{"formula": "monoclinic Mo3SSe5", "sg": "Cm", "xc": "GFN1-xTB (tight binding)", "hole mass (harmonic mean over directions) [m_e]": 1.623}
{"formula": "hexagonal NiTmGe", "sg": "P6_3/mmc", "xc": "GGA-PBEsol", "remark": "doubtful", "density of states within about 0.2 eV of the Fermi level [states/eV per atom]": 3.187}
{"formula": "tetragonal ordered In0.2Al0.8Sb0.8As0.2", "sg": "I-4", "xc": "r²SCAN", "transverse speed of sound in a polycrystal [km/s]": 2.680, "elastic Debye temperature [K]": 288.7}
{"formula": "trigonal Cu5AgRu2", "sg": "P3m1", "case": "-3% strain applied along the [0001] axis", "xc": "MS-B86bl", "calculated band gap [eV]": 0.00}
{"formula": "monoclinic C2H9N4O4P", "sg": "Cc", "case": "pressurized to 2 GPa", "xc": "r2SCAN+D4", "volume [Å³/atom]": 8.1, "observed": "C2H9N4O4P (Cc) at ambient pressure: volume 9.31 Å³/atom (293 K, diffraction)"}
{"formula": "tetragonal Ta8CP3", "sg": "P422", "xc": "SevenNet-l3i5 (machine-learned potential)", "lowest optical phonon at the zone centre (negative if imaginary) [cm⁻¹]": 41.48}
{"formula": "monoclinic Ag2Sb2MnSe6", "sg": "C2/m", "xc": "r²SCAN", "density [g/cm³]": 6.240, "mean distance to the nearest neighbour [Å]": 2.705, "lattice constant a [Å]": 6.850, "lattice constant b [Å]": 11.73, "lattice constant c [Å]": 7.000, "β of the conventional cell [°]": 110.7}
{"formula": "hexagonal AlAu2", "sg": "P6_3/mmc", "xc": "RPA@PBEsol", "remark": "doubtful: it includes the strain energy of another functional's geometry", "formation energy [eV/atom]": -0.28, "observed": "AlAu2 (phase not stated): formation enthalpy -25 kcal/mol (298 K)"}